With r2SCAN+rVV10, we obtain for perovskite strontium tin oxide in Pnma, #62 a magnetization M of 0.00 μB per atom.
Calculations on ZnBe₃Ti₂ in R3̄m, #166 with PBEsol yield a density of 4.45 g cm⁻³ and a DOS at the Fermi level of 0.57 per eV per atom.
With HSE06, we obtain for AcNaPo₂ in R3̄m, #166 an enthalpy of formation of -1.39 eV per atom.
Calculations on WHfN in P4/nmm, #129 with r2SCAN yield a volume per atom of 13.2 Å³/atom.
With r2SCAN, we obtain for lutetium monogermanide in Cmcm, #63 a density of 9.81 g cm⁻³, an energy relative to the most stable decomposition products of -26 meV per atom, a cohesive energy of 4.98 eV per atom and a DOS at the Fermi level of 0.38 per eV per atom.
With r2SCAN, we obtain for La(CN2)Cl in P21/m a density of 4.43 g cm⁻³, an energy relative to the most stable decomposition products of -48 meV per atom and a cohesive energy of 5.95 eV per atom.
With r2SCAN, we obtain for InMgCa in Pnma, #62 a flat-surface solar absorptance of 38 %, a LSPR quality factor −ε′/ε″ (λ = 350 nm) of 0.69, a power reflection coefficient at 350 nm of 56 %, a light transmittance τv of a layer of thickness 10 nm under daylight illumination of 27 %, a reflectivity difference ΔR between polarisations at λ = 350 nm of 4 points and a middle principal plasma frequency normalised by the highest of 0.83.
With r2SCAN, for the best-conducting or the mean polarisation, we obtain for PbTlTe₂Cl₂ in P4mm, #99 (wavelength: 1550, thickness: 10) an Epl of the lowest plasmon mode (best-conducting or average polarization) of 2.44 eV.
Calculations on Sn₂BaP₂ in R3̄m, #166 with r2SCAN yield a volume per atom of 27.9 Å³/atom.
Calculations on Ti₂CH in P3m1, #156 with r2SCAN, from the elastic constants yield a polycrystalline longitudinal sound velocity of 8.50 km/s, a polycrystalline shear wave velocity vs of 4.98 km/s and a Debye characteristic temperature from elastic data of 745 K.
Calculations on TlGe₂SbSe₆ in P1, #1 with HSE06 yield a computed bandgap of 1.79 eV.
With r2SCAN, we obtain for CoMoP in Pnma, #62 a volume per atom of 11.9 Å³/atom.
Calculations on HfRbF₅ in Pnma, #62 with r2SCAN yield a density of 4.85 g cm⁻³ and a cohesive energy of 5.49 eV per atom.
Calculations on AlZr₃C in Cmcm, #63 with r2SCAN yield a hyperbolic bandwidth of 0.00 eV, a chroma of 4, a L* of 72, a CIELAB red–green component of 1, a colour coordinate b* of 4 and a lowest plasma energy ħω_p over all polarisations of 2.26 eV.
With HSE06, we obtain for GaInSe₂ in P6₃mc, #186 a computed bandgap of 1.23 eV.
Calculations on TiSr₂Ge₂O₈ in P4bm, #100 with r2SCAN yield a density of 4.28 g cm⁻³ and a cohesive energy of 5.63 eV per atom.
Calculations on Ca₃B₂C₄N₄ in C2/m, #12 with r2SCAN+rVV10 yield an enthalpy of formation of -0.45 eV per atom.
Calculations on Zr₄CN₃ in P4/mmm, #123 (no spin) with r2SCAN yield a volume per atom of 12.3 Å³/atom.
Measurements on Si3N4 (P63/m) find a highest zone-centre phonon of 1047 cm⁻¹ (Raman). With r2SCAN, we obtain for β-Si3N4 in P63/m (remark: without LO-TO splitting) a maximum zone-center phonon frequency (no LO-TO splitting) of 1068 1/cm.
With r2SCAN with independent particles and HSE06's gap, we obtain for zircon-type lutetium vanadate an Abbe number of 27.7.
When Fe0.75Rh0.25 (alloy) is measured, the saturation moment per atom is 2.39 μB (0 K). With r2SCAN, we obtain for RhFe₃ in Fm3̄m, #225 a magnetization M of 2.40 μB per atom.
Calculations on lithium cadmium vanadate in Cmcm, #63 with r2SCAN yield a density of 4.53 g cm⁻³, an energy relative to the most stable decomposition products of -10 meV per atom and a cohesive energy of 4.91 eV per atom.
Calculations on GaKH₂ in Cmcm, #63 with r2SCAN yield a density of 2.56 g cm⁻³, an energy relative to the most stable decomposition products of -49 meV per atom and a cohesive energy of 2.40 eV per atom.
With r2SCAN+rVV10, we obtain for Ag₃SBr₃Cl in C2, #5 (no spin) a computed smallest direct band-gap energy Eg,dir of 0.98 eV.
With r2SCAN, we obtain for MgNa₂GeO₄ in Pc, #7 a pressure coefficient dν/dP of the highest optical mode at Γ of 5.74 cm⁻¹ per GPa, a Grüneisen constant of the highest-wavenumber vibration at the Brillouin zone centre of 0.53, a pressure slope dν/dP of the highest-wavenumber Raman band of 5.74 cm⁻¹ per GPa, a lowest mode Grüneisen parameter among Γ-point phonons above 50 cm⁻¹ of -0.33 and a bulk modulus under hydrostatic pressure of 73 GPa.
When ScCuSe2 (trigonal, P-3) is measured, the density is 5.39 g/cm³ (X-ray). With PBEsol, we obtain for ScCuSe₂ in P3m1, #156 a density of 5.47 g cm⁻³.
With r2SCAN, we obtain for NbScN₂ in P6₃/mmc, #194 a density of 6.38 g cm⁻³, an energy relative to the most stable decomposition products of -107 meV per atom and a cohesive energy of 6.88 eV per atom.
With a thermal average over PBEsol's bands (fitted to HSE06's, with spin-orbit coupling), we obtain for HgK₂O₂ in I4/mmm, #139 (carriers: holes) a HSE06 hole conductivity mass m*_cond of 4.150 m₀.
With r2SCAN, we obtain for AlBaSiH in P3m1, #156 a density of 3.79 g cm⁻³, an energy relative to the most stable decomposition products of -75 meV per atom and a cohesive energy of 3.70 eV per atom.
Calculations on Zn₂IrLi in Fm3̄m, #225 with r2SCAN yield a magnetization M of 0.00 μB per atom.
Calculations on RhLaS₃ in Cmcm, #63 (temperature: 300) with Boltzmann equation in PET-MAD, on a structure that the potential relaxed and DFT didn't yield an average phonon thermal conductivity at 300 K from Boltzmann transport with an ML potential of 6.55 W/m-K, a BTE-calculated κ_latt in the direction of easiest heat flow at 300 K (ML interatomic potential) of 8.81 W/m-K, a κL along the lowest-κ direction at 300 K (MLIP, BTE) of 4.49 W/m-K, a κph anisotropy ratio (max/min, 300 K, MLFF + BTE) of 1.96, an orientation-averaged phonon thermal conductivity at 300 K excluding phonon-isotope scattering (BTE with MLIP force constants) of 6.58 W/m-K and a mode-averaged relative phonon linewidth ⟨Γ/ω⟩ (MLFF + BTE, 300 K) of 1.3 %.
Calculations on ThTeO₅ in C2/c, #15 with r2SCAN yield an effective mass of electrons of 0.52 m₀.